DFT results

formula	symmetry	system	method	remark	result	experiment
Nb2VO6 (niobium vanadium oxide)	C2/m, monoclinic	-	rSCAN	-	highest spin magnetic moment among all atomic sites 2.613 μ_B	-
CuAgMnSiS4	I-4, tetragonal	-	WC	-	highest spin magnetic moment among all atomic sites 4.140 μ_B	-
MnCoO4 (manganese cobalt oxide)	C2/m, monoclinic	ultrathin sheet, number of layers: 3	r2SCAN meta-GGA	-	highest spin magnetic moment among all atomic sites 2.677 μ_B	-
GdS2 (gadolinium sulfide)	P2_1/c, monoclinic	(001) surface, 15.5 Å thick	DFT (PBEsol)	-	highest spin magnetic moment among all atomic sites 6.923 μ_B	-
TlMnAlF6 (thallium manganese aluminum fluoride)	P312, trigonal	-	DFT-LDA	-	highest spin magnetic moment among all atomic sites 4.860 μ_B	-
Cs6Na3Ir3OCl17	P1	-	r2SCAN meta-GGA	-	highest spin magnetic moment among all atomic sites 0.496 μ_B	-
Cs2Cu3SnF12 (cesium copper tin fluoride)	R-3m, rhombohedral	-	optB88-vdW	not the ground state; doubtful: the moment doesn't fit the electron count, so bands are partly filled on this k-mesh	highest spin magnetic moment among all atomic sites 0.143 μ_B	Cs2Cu3SnF12 (monoclinic low-temperature phase, P21/c): ordered moment 0.52 μB (for Cu, 10 K, neutron powder diffraction)
KMnF4 (potassium manganese fluoride)	P2_1/c, monoclinic	(010) surface, 11.5 Å thick	HSE06 hybrid DFT	-	highest spin magnetic moment among all atomic sites 3.441 μ_B	-
Zn2SiO4	I-42d	Pt substituting for Zn, 1 in 8	DFT (PBEsol)	doubtful: two programs disagree under PBEsol	highest spin magnetic moment among all atomic sites 1.292 μ_B	-
Cu3Nb2O8 (copper niobium oxide)	P-1, triclinic	(010) surface, 4.8 Å thick	r2SCAN meta-GGA	not the ground state	highest spin magnetic moment among all atomic sites 0.671 μ_B	-
Ni2PtF8 (nickel platinum fluoride)	C2/m, monoclinic	(001) surface, 8.3 Å thick	r2SCAN meta-GGA	not the ground state	highest spin magnetic moment among all atomic sites 1.728 μ_B	-
ZnBi2MnO6	R3	-	DFT (PBEsol)	-	highest spin magnetic moment among all atomic sites 2.469 μ_B	-
In6NP3As2	Pm	neutral In vacancy (site 5 of 6), 24-atom cell	r2SCAN meta-GGA	-	highest spin magnetic moment among all atomic sites 0.435 μ_B	-
Rb3Mn2Br7 (rubidium manganese bromide)	I4/mmm, tetragonal	(100) surface, 7.9 Å thick	r2SCAN+rVV10	not the ground state	highest spin magnetic moment among all atomic sites 4.610 μ_B	-
intermetallic HfCo6Ga5 (010)	Cmmm, orthorhombic	12.2 Å thick	r2SCAN meta-GGA	-	highest spin magnetic moment among all atomic sites 1.568 μ_B	-
intermetallic UPtSn (10-10)	P-62m, hexagonal	6.3 Å thick	PBEsol+D3(BJ)-ATM	doubtful: the result may have an error that comes from the set-up or the analysis	highest spin magnetic moment among all atomic sites 2.337 μ_B	-
MgInVCl6 (magnesium indium vanadium chloride)	P312, trigonal	-	r2SCAN meta-GGA	doubtful: the result may have an error that comes from the set-up or the analysis	highest spin magnetic moment among all atomic sites 2.027 μ_B	-
GdCuO3	Pnma	-	HISS	-	highest spin magnetic moment among all atomic sites 6.939 μ_B	-
intermetallic HfCrRuAl	F-43m, cubic	-	DFT (PBEsol)	doubtful: the moment doesn't fit the electron count, so bands are partly filled on this k-mesh	highest spin magnetic moment among all atomic sites 2.560 μ_B	-
FeVO4-IV (001)	-	9.5 Å thick	r2SCAN meta-GGA	not the ground state	highest spin magnetic moment among all atomic sites 4.022 μ_B	-
HoTlSe2 (holmium thallium selenide)	R-3m, rhombohedral	-	MGGAC	-	highest spin magnetic moment among all atomic sites 3.923 μ_B	-
palmierite-type Ba3V2O8	-	Zr incorporated on the Ba sublattice (6-fold site), Zr doping level: 8.33%	vdW-DF2	doubtful: the cell's symmetry or starting geometry may have kept it from a lower structure	highest spin magnetic moment among all atomic sites 0.312 μ_B	-
LuF3 (lutetium fluoride)	Pm-3m, cubic	Ba incorporated on the Lu sublattice, 1 in every 8 substituted	r2SCAN meta-GGA	-	highest spin magnetic moment among all atomic sites 0.118 μ_B	-
EuZnSbF	-	slab model of the (100) surface, thickness ≈ 8 Å, Bi substituted for the outermost Sb	r2SCAN meta-GGA	-	highest spin magnetic moment among all atomic sites 6.577 μ_B	-
SrCaCu2F8 (strontium calcium copper fluoride)	I-4, tetragonal	-	DFT (PBEsol)	-	highest spin magnetic moment among all atomic sites 0.715 μ_B	-
MnPtS2O8	C2/m	-	LDA+U	-	highest spin magnetic moment among all atomic sites 4.712 μ_B	-
SrPuO4	R-3m	-	PBEsol+U	-	highest spin magnetic moment among all atomic sites 2.534 μ_B	-
H2CoSO5	C2/c, monoclinic	-	r2SCAN meta-GGA	-	highest spin magnetic moment among all atomic sites 2.727 μ_B	-
Sc2BiSbTe6	-	P incorporated on the Te sublattice (site 1 of 6) in a sheet, 1 in every 12 substituted	r2SCAN meta-GGA	-	highest spin magnetic moment among all atomic sites 0.302 μ_B	-
CaFeO3	Pnma	(100) surface, 10.5 Å film	HSE06 hybrid DFT	-	highest spin magnetic moment among all atomic sites 3.534 μ_B	-
spinel Ni2GeO4	-	-	PBEsol+SOC	-	highest spin magnetic moment among all atomic sites 1.542 μ_B; maximum absolute site-resolved orbital moment m_orb 0.150 μ_B	ordered moment 2.2 μB (cubic, for Ni, 4.2 K)
intermetallic MnFe5Ni4 (110)	P4mm, tetragonal	6.9 Å thick	HSE06 hybrid DFT	-	highest spin magnetic moment among all atomic sites 4.287 μ_B	-